We ran DFT (PBEsol) on Al4F3N3 in C2, No. 5 and found that its V/N is 9.7 Å³/atom.
When ordered PbS0.5Te0.5 in Cm, No. 8 is calculated with PET-MAD-S 1.6 (machine-learned potential), the V/N is 30.9 Å³/atom.
When ordered Ge0.25Si0.75 in C2/m, No. 12 is calculated with r2SCAN meta-GGA, the V/N is 20.7 Å³/atom.
We ran CHGNet 0.3.0 (machine-learned potential) on CoOPtSe in R3m, No. 160 and found that its V/N is 14.8 Å³/atom.
We ran DFT (PBE) on ordered In0.5Ga0.5P in Pmc21, No. 26 and found that its V/N is 23.5 Å³/atom.
When InS3Sc in P63/mmc, No. 194 is calculated with PET-OMat-S (machine-learned potential), the V/N is 23.6 Å³/atom.
When Rb2PdC2 in P-3m1 is calculated with DFT (PBEsol), the V/N is 25.8 Å³/atom. When it is measured, the volume is 26.30 Å³/atom (diffraction).
When Mo2Si6Ti in C222, No. 21 is calculated with r2SCAN meta-GGA, the V/N is 13.5 Å³/atom.
We ran MACE-MPA-0 (machine-learned potential) on Cd2HgS2Se in P3m1, No. 156 and found that its V/N is 27.9 Å³/atom.
When Cd2F9K3Mg in P-3m1, No. 164 is calculated with DFT (PBEsol), the V/N is 15.3 Å³/atom.
When ordered Cs3OI0.5Cl0.5 in P-6m2, No. 187 is calculated with DFT (PBE), the V/N is 41.5 Å³/atom.
When ordered Cd0.1Hg0.7Zn0.2Te in P1, No. 1 is calculated with PET-OMAD-S (machine-learned potential), the V/N is 33.1 Å³/atom.
When 3C-SiC in F-43m is calculated with PBEsol+D3(BJ), the V/N is 10.3 Å³/atom. As measured, it has a volume of 10.35 Å³/atom (diffraction).
When ordered Al0.5In0.5I3O9 in P3, No. 143 is calculated with SevenNet-0+D3(BJ) (machine-learned potential), the V/N is 15.0 Å³/atom.
When Ru3ScTi2 in P-3m1, No. 164 is calculated with DFT (PBEsol), the V/N is 14.7 Å³/atom.
We ran PET-OMAD-S (machine-learned potential) on CSi6Sn in P-42m, No. 111 and found that its V/N is 18.5 Å³/atom.